Computed values

orthorhombic ScGdO3, temperature: 300 by Boltzmann equation in the hybrid HSE06 (remark: without scattering by spins) → mean lattice thermal conductivity at 300 K by the Boltzmann equation in HSE06 3.71 W/(m K), lattice thermal conductivity in its worst direction at 300 K by the Boltzmann equation in HSE06 3.43 W/(m K), ratio of the best direction's lattice thermal conductivity to the worst's at 300 K by the Boltzmann equation in HSE06 1.19 [lab value: thermal conductivity 3.5 W/(m K) (350 K, 3-omega)]
NbGa3Ba3Si2O14 [No. 150] by HSE06 → theoretical band gap 5.2 eV
Ni7YO12 [No. 204] by r2SCAN, with independent particles → film's extinction coefficient k at 193 nm 0.89, film's refractive index n at 193 nm 1.42
Ga5As3S3 [No. 8] by r2SCAN+rVV10 → volume 22 Å³ per atom
Sn2HgMgP4 [No. 82] by G0W0 with spin-orbit coupling → theoretical band gap 1.3 eV
In2BaSb4 [No. 62], temperature: 900, bands: hse06, carriers: holes, doping: 19 by r2SCAN's bands fitted to HSE06's (with spin-orbit coupling) → band gap of the bands used, in HSE06 with spin-orbit coupling 0.47 eV
Sc2PbTe4 [No. 12] by AMSET without the carriers' screening of phonons (r2SCAN's bands fitted to HSE06's, with spin-orbit coupling) → share of polar phonons in the pure crystal's scattering of electrons at 300 K 98 %, ratio of the best axis's peak power factor with electrons at 300 K by AMSET to the worst axis's at that doping 2.2, peak power factor with electrons at 300 K by AMSET along the best axis 15.4 μW/(cm K²), conductivity with 10¹⁹ electrons per cm³ at 300 K by AMSET 103 S/cm, mobility with 10¹⁹ electrons per cm³ at 300 K by AMSET 65 cm²/(V s)
Ba2Mn2O5 [Cmcm] by r2SCAN+U → formation energy -2.5 eV per atom
L12 TiPt3 [Pm-3m] by the bands' velocities (r2SCAN, with PBEsol's spin-orbit correction) → plasma energy in r2SCAN, with any correction for spin-orbit coupling 2.16 eV
Cu2SmGe2 [No. 139] by r2SCAN → width of the hyperbolic range of photon energy 0.00 eV, chroma C* 4, lightness L* 75, redness a* 4, yellowness b* -1, least plasma energy over polarisations 5.08 eV
(20-21) Ga2Pt3Na surface [No. 191] by r2SCAN → work function 4.3 eV
ZnGa2GeN4 [I-42m] by r2SCAN with independent particles and HSE06's gap, where absorption reaches 1 per μm → photon energy at which absorption reaches 1 per μm 3.22 eV
Ge5Te6 [No. 163] by r2SCAN → shear modulus 16 GPa, Young's modulus 39 GPa
(001) Zn2Ba3As4 surface [No. 12] by r2SCAN+rVV10 → work function 3.1 eV
Zr5GeSb3 [P63/mcm] by PBEsol → net magnetic moment 0.0 μB per atom
Ti2NiB2 [Cmmm] by r2SCAN+rVV10, from the optical spectrum → plasma energy of the free electrons 4.15 eV
(111) SnBa6O2 surface [No. 12] by r2SCAN+rVV10 → surface energy 0.3 J/m²
Mo2MgO7 [No. 205] by r2SCAN+U → net magnetic moment 0.0 μB per atom
TaI4 [C2/m] by perturbation theory (r2SCAN) → electronic permittivity, as AMSET was given it 6.8
PdCaBa [No. 14] by r2SCAN → width of the hyperbolic range of photon energy 0.00 eV, chroma C* 10, lightness L* 75, redness a* 3, yellowness b* 10, least plasma energy over polarisations 1.81 eV
NbNiGe2 [P4/nmm] by r2SCAN → density 8.31 g/cm³, energy above competing phases 23 meV/atom, cohesive energy 5.08 eV/atom, states at Fermi level 0.38 per eV per atom
Al2YErO6 [No. 26] by r2SCAN → lattice thermal conductivity in its best direction at 300 K by the Boltzmann equation in r2SCAN 9.92 W/(m K)
MgCu2SiSeS3 [No. 8] by r2SCAN+rVV10 with independent particles and HSE06's gap, at 589 nm → birefringence at 589 nm, if that lies below the direct gap 0.101, refractive index at 589 nm, if that lies below the direct gap 2.59
HgAg2GeTeS3 [No. 8] by r2SCANh → volume 25 Å³ per atom